Computed values

Formula, Space group, Case, experimental value, Method, Result
AlHfTe, P4/nmm, -, -, r2SCAN+D4, calculated band-gap energy 0.00 eV
BeLi6O4, P42/nmc, -, -, "r2SCAN, Reuss's bound at 300 K", Reuss bulk modulus KR at 300 K (r2SCAN) 93.2 GPa
AgPt2Ba, R-3m, -, -, DFT-r2SCAN, calculated band-gap energy 0.00 eV
In2Mg, P4/nmm, -, -, r2SCAN+rVV10, formation energy from the elements -0.04 eV per atom
SrLiS, P4/nmm, -, -, DFT-r2SCAN, lowest plasma energy Ep over electric-field directions 1.14 eV; second-highest principal plasma energy divided by the highest 1; solar absorptance of a flat surface 72 %; daylight transmittance at a film thickness of 10 nm 72 %; localized surface plasmon resonance quality factor −ε1/ε2 at 633 nm 0.00; 633 nm reflectivity 15 %
CoVAs, F-43m, temperature: 300, -, "self-consistent phonons (a learned potential corrected by r2SCAN, on DFT's structure as the potential relaxed it when warm)", "static frequency of the softest supercell mode at 300 K from SCPH with an r2SCAN-corrected MLIP 77 cm⁻¹; SCPH static frequency of the lowest cell-doubling phonon at 300 K with an r2SCAN-corrected MLIP 116 cm⁻¹; static frequency of the lowest-lying zone-centre optic mode at 300 K by SCPH with an interatomic potential corrected to the r2SCAN level 237 cm⁻¹; anharmonicity measure σ including zero-point motion at 300 K from SCPH with an r2SCAN-corrected potential 0.22; SCPH volume V at T = 300 K with an interatomic potential corrected to the r2SCAN level 14.05 Å³ per atom; F_vib(300 K, SCPH, r2SCAN-corrected MLIP) -6.2 meV atom⁻¹"
(110)-oriented Pt2CoFe surface, P4/mmm, -, -, DFT-r2SCAN, surface energy γ 2.36 J/m^2
Hf5Ca3N8, R-3m, -, -, DFT-r2SCAN, bulk modulus 209 GPa
KBiC2O6, P21, -, -, HSE06 with spin-orbit coupling, HSE06 band gap including spin-orbit coupling 4.62 eV; VBM spin splitting (HSE06) 0.000 meV; HSE06 k-linear spin-splitting coefficient at the VBM 0.04 eV Å; Rashba character of the spin texture around the valence band maximum in HSE06 0.00 %; HSE06 spin splitting at the conduction band minimum 358 meV; valley splitting energy at the top of the valence band with the HSE06 hybrid functional 0.000 meV
Rb2OHI, P4mm, -, -, r2SCAN+rVV10, volume 30.6 Å³ per atom
Mg3B4O, R-3m, -, -, DFT-r2SCAN, α²F-weighted log-average phonon energy from r2SCAN 60.9 meV; defect-free London length λL with the r2SCAN functional 53 nm; clean-limit coherence length (r2SCAN) 31 nm; relative width of the superconducting gap distribution on the Fermi surface (r2SCAN functional) 151 %; electron–phonon coupling constant times mean square phonon energy in r2SCAN 3110 meV²
CaGe2As2, R-3m, -, -, r2SCAN+rVV10, elastic shear modulus 45 GPa; E-modulus 107 GPa
KNbS2, R3m, -, KNbS2 (P63/mmc): volume 19.65 Å³/atom (diffraction), DFT-r2SCAN, volume 20.1 Å³ per atom
CdMgSb4, F222, "temperature: 600, bands: hse06, carriers: electrons, doping: 19", -, "AMSET without the carriers' screening of phonons (r2SCAN's bands fitted to HSE06's, with spin-orbit coupling)", fraction of electron scattering due to polar phonons in the pure crystal at 600 K 82 %; electron POP scattering rate at 600 K (undoped crystal) 36.6 per ps; electrical conductivity σ calculated with AMSET for 10¹⁹ cm⁻³ electron doping at 600 K 239 S/cm; AMSET thermopower at n = 10¹⁹ cm⁻³ and T = 600 K -224 μV K⁻¹
Ir3ThB, Pm-3m, -, -, DFT-r2SCAN, D_calc 17.20 g/cm³; energy above the convex hull of competing phases 91 meV atom⁻¹; cohesive energy 7.39 eV per atom; total density of states (TDOS) at EF 0.06 per eV per atom
(01-18)-oriented HfCs2Ge2O6 surface, R-3m, -, -, r2SCAN+rVV10, valence band maximum below the vacuum level 3.97 eV